We ran r2SCAN+rVV10 on tetragonal PaSbTe [I4/mmm] and found that its maximum local magnetic moment is 1.14 Bohr magnetons, its saturation magnetization is 0.00 T, its spin polarization ratio at the Fermi energy (absolute value) is 0.0 % and its energy of the lowest non-ferromagnetic order relative to the ferromagnetic state is -22 meV per magnetic atom.
When Co9NiH2 [P4/m] is calculated with r²SCAN, the density is 8.76 g/cm³, the formation energy with respect to competing phases is 70 meV per atom, the cohesive energy (E_coh) is 4.26 eV per atom and the density of states at the Fermi energy is 0.72 per eV per atom.
When Pd2BeAl [P4/mmm] is calculated with r²SCAN, the atomic volume is 12.7 Å3/atom.
When rhombohedral Na₂GeTeO₆ [R3̄] is calculated with r²SCAN, the atomic volume is 10.4 Å3/atom. Measurements on Na2GeTeO6 (P-31c) find a volume of 11.96 Å³/atom (diffraction).
We ran r²SCAN on orthorhombic ReZrB [Pmma] and found that its magnetic moment per atom is 0.00 μ_B/atom.
When trigonal TcV₂O₆Cl₂ [P3̄m1] is calculated with r2SCAN+rVV10, the maximum local magnetic moment is 1.42 Bohr magnetons, the saturation magnetization is 0.00 T and the energy of the lowest non-ferromagnetic order relative to the ferromagnetic state is -84.5 meV per magnetic atom.
When trigonal Rb₃Sb₂Br₉ [P3̄m1] is calculated with GGA-PBE, the magnetic moment per atom is 0.00 μ_B/atom.
We ran r2SCAN+U on monoclinic Cr₂O₂F₃ [C2/c] and found that its density is 4.46 g/cm³, its formation energy with respect to competing phases is 32 meV per atom and its density of states at the Fermi energy is 0.25 per eV per atom.
We ran spin-polarised G0W0 from HSE06 on VSbO4 [Cmmm] (start: HSE06) and found that its energy of the lowest unoccupied d state relative to the CBM (G0W0 on HSE06) is 0.61 eV.
When Bi2ZnO6 [P42/mnm] is calculated with r²SCAN, the magnetic moment per atom is 0.00 μ_B/atom.
When orthorhombic LiTa₂O₆H [Pmn2₁] is calculated with r2SCAN+rVV10, the density is 7.37 g/cm³ and the cohesive energy (E_coh) is 6.50 eV per atom.
We ran r2SCAN+U on triclinic Mo₂AgF₁₄ [P1̄] (remark: the magnetic order is undecided) and found that its magnetic moment per atom is 0.06 μ_B/atom.
When tetragonal Au₂LaGeSi [I4mm] is calculated with r²SCAN, the bulk modulus is 107 GPa.
When Cs2Au2Se3 [C2/c] is calculated with GGA-PBE, the formation energy per atom is -0.70 eV per atom.
When monoclinic BiCaF₇ [C2/c] is calculated with r²SCAN, the magnetic moment per atom is 0.00 μ_B/atom.
We ran r²SCAN on tetragonal Os₂NbLu(110) surface [P4/mmm] and found that its surface energy σ is 2.38 J/m^2.